First-principles data

crystal & symmetry & case & theory & remark & highest-frequency Γ mode without LO–TO splitting [cm⁻¹] & lab value \\
\hline
trigonal ordered Rb$_{0.5}$Li$_{2.5}$Bi & P3m1 & - & DFT-HSE06 & without LO-TO splitting & 433 & - \\
NbS2 & P63/mmc & on the lattice of NbSe2 & rVV10 & without LO-TO splitting & 357 & unstrained NbS2 (3-layer polytype, R3m): highest zone-centre phonon 450 cm⁻¹ (Raman spectroscopy) \\
trigonal LaCoPoO$_{6}$ & P312 & (0001) in-plane biaxial strain of +4.5% & DFT-r2SCAN & without LO-TO splitting & 634 & - \\
NiAs-type TiS & - & -2.4% [1$\bar{1}$00] uniaxial strain & DFT-r2SCAN & without LO-TO splitting & 348 & - \\